Crystal & Space group & Case & Theory & Remark & Average volume per atom [Å^3/atom] & lab value \\
\hline
In$_{6}$AlSb$_{7}$ & R3m & - & r²SCAN & - & 34.4 & - \\
Cu$_{2}$CdSnTe$_{4}$ & I$\bar{4}$2m & -1.2% biaxial strain in the (110) plane & BEEF-vdW & - & 31.6 & - \\
CoPtCuAl3 & Pmm2 & - & PET-OMat-S (machine-learned potential) & - & 16.3 & - \\
Al$_{8}$PAs$_{5}$Sb$_{2}$ & R3m & -1% biaxial strain in the (11-20) plane & PET-OMat-S (machine-learned potential) & - & 24.4 & - \\
YGeTaO$_{6}$ & P312 & -2% biaxial strain in the (0001) plane & r²SCAN & - & 12.0 & - \\
Li$_{4}$CdP$_{2}$ & R$\bar{3}$m & - & GGA-PBEsol & - & 18.7 & - \\
RbMg$_{4}$Sb$_{3}$ & P4/mmm & - & SevenNet-0 (machine-learned potential) & - & 32.1 & - \\
IrCoPbO$_{6}$ & P$\bar{3}$1c & - & r²SCAN & - & 12.0 & - \\
BaSnSb$_{2}$O$_{8}$ & C2/m & - & r²SCAN & - & 16.5 & - \\
CsZnBi & P4/nmm & - & PET-MAD-S 1.6 (machine-learned potential) & - & 35.9 & - \\
copper zinc tin sulphide & Pmn2$_{1}$ & - & HSE & - & 20.2 & Cu2ZnSnS4 (I-4): volume = 20.02 Å³/atom (293 K, diffraction) \\
Ti3NiPd2Ge2Si & Amm2 & - & GGA-PBEsol & - & 14.4 & - \\
Co$_{4}$Sn & R$\bar{3}$m & - & LDA & - & 12.4 & - \\
PdCo3GeSi3 & R3 & - & r²SCAN & - & 11.8 & - \\
BTe$_{3}$O$_{3}$F$_{15}$ & P6$_{3}$/m & -1.5% biaxial strain in the (0001) plane & HSE06+D3 & - & 14.5 & unstrained BTe3O3F15 (P63/m): volume = 15.40 Å³/atom (diffraction) \\
3R-niobium(IV) sulfide & - & +1% uniaxial strain along [11-20] & rev-vdW-DF2 & - & 19.3 & - \\
Ge7Se6Te & C2/m & at 3 GPa & WC & - & 22.0 & - \\
TlNbOBr$_{4}$ & C2 & - & rev-vdW-DF2 & - & 27.2 & - \\
CoGaGe & P4/nmm & - & MACE-MPA-0 (machine-learned potential) & - & 14.3 & - \\
SnPb$_{7}$Se$_{4}$Te$_{4}$ & Pm & -0.8% biaxial strain in the (010) plane & r²SCAN+rVV10 & - & 31.0 & - \\
Ni2Pt7 & Fmmm & - & r²SCAN & doubtful & 14.4 & - \\
Co$_{4}$Ni & Immm & -1.6% biaxial strain in the (100) plane & GGA-PBEsol & - & 10.1 & - \\
iridium(IV) oxide & R$\bar{3}$m & - & r²SCAN+D3(BJ) & - & 11.8 & IrO2 (P42/mnm): volume = 10.68 Å³/atom (diffraction) \\
Sc$_{3}$CoIn & P6$_{3}$/mmc & -2.4% uniaxial strain along [1-100] & MACE-MPA-0 (machine-learned potential) & - & 20.7 & - \\
HfCr$_{2}$AlC$_{2}$ & P6$_{3}$/mmc & - & PET-OMat-S (machine-learned potential) & - & 11.9 & - \\
Zr2Fe2In & P4/mbm & - & MACE-MPA-0 (machine-learned potential) & - & 17.4 & - \\
BaHSI & P6$_{3}$mc & - & r²SCAN & - & 34.1 & - \\
Mo2IrAg2Pt3 & Pmm2 & -2% uniaxial strain along [001] & r²SCAN & - & 15.3 & - \\
HfSb & R3m & - & PET-OMat-S (machine-learned potential) & - & 24.6 & - \\
C$_{3}$H$_{6}$N$_{10}$O$_{3}$ & P1 & at 2 GPa & rVV10 & - & 8.6 & C3H6N10O3 (P1) at ambient pressure: volume = 9.53 Å³/atom (296 K, diffraction) \\
La$_{2}$Fe$_{2}$Al$_{2}$C & C2/m & - & MACE-MPA-0 (machine-learned potential) & doubtful: it relaxed to a cell whose proportions differ from the given one's by over 8% & 18.5 & - \\
SrNiCuAu & Pm & - & PET-OMat-S (machine-learned potential) & - & 21.3 & - \\